InAs (Pbam); G0W0@r2SCAN (with r2SCAN's spin-orbit coupling added); computed direct QP gap (G₀W₀+SOC) 0.34 eV; computed difference between the direct and fundamental band gaps (G0W0+SOC) 0.00 eV
Sc2CF (P4/mmm); r2SCAN; root mean square Fermi velocity 4.92 10⁵ m/s; plasma energy along the a direction 4.20 eV; intraband plasma frequency for b-axis polarisation 4.20 eV; c-axis plasma frequency 4.64 eV
SnS (P213), (310) surface; r2SCAN+rVV10; surface energy γ 0.44 J m⁻²
LaScTe3 (Pnma), temperature: 600, bands: hse06, carriers: electrons, doping: 19; strained cells' levels (r2SCAN, without spin-orbit coupling); electron deformation potential 1.2 eV
Tl2PdAs4Se8 (P-1); r2SCAN+rVV10; shear modulus G 9 GPa; Young's modulus of elasticity 24 GPa
Ni5Al6O14 (C2/m); r2SCAN; theoretical density 4.84 g/cm³; decomposition energy (negative if stable) 32 meV atom⁻¹; cohesive energy (E_coh) 5.81 eV/atom
HP-Bi2O3 (P31c); r2SCAN; r2SCAN high-frequency relative permittivity 6.38
KNbO2F2 (Pbcm); r2SCANh; computed band-gap energy 3.78 eV
K2NaAgAl4S8 (P21/c), (100) surface; r2SCAN+rVV10; surface energy γ 0.57 J m⁻²
hexagonal Li2O2 (P6_3/mmc); HSE06; computed direct gap Eg^dir 4.40 eV [experiment: optical gap = 3.0 eV (powder, 295 K, UV/Vis diffuse reflectance)]
Ca2Sc6S9 (P-31m); r2SCAN+rVV10, from the optical spectrum; ħω_p (Drude) 3.40 eV
CdZnInOF5 (Pc); r2SCAN+rVV10; shear modulus G 31 GPa; Young's modulus of elasticity 80 GPa
HfTa2TeO10 (I-4m2), (1 0 1) surface; r2SCAN (remark: may be polar); surface energy γ 1.20 J m⁻²
β-CrPO4 (Cmcm); r2SCAN+U; B0 133 GPa
RbBeP (Pnma), temperature: 300; Boltzmann equation in r2SCAN+rVV10; lattice thermal conductivity (κxx + κyy + κzz)/3 at 300 K (r2SCAN, BTE) 3.86 W/m-K; κ_lat along the lowest-conductivity axis (T = 300 K, r2SCAN+rVV10) 0.99 W/m-K; r2SCAN+rVV10 anisotropy ratio (max/min) of the lattice thermal conductivity at 300 K 9.7; mode-averaged phonon linewidth normalized by frequency at 300 K in r2SCAN with van der Waals corrections 2.8 %; off-diagonal share of the lattice thermal conductivity at 300 K from r2SCAN Boltzmann transport 2.00 %
BiCd2AlCl4 (I4_1/amd); r2SCAN; total magnetic moment per atom 0.00 Bohr magnetons per atom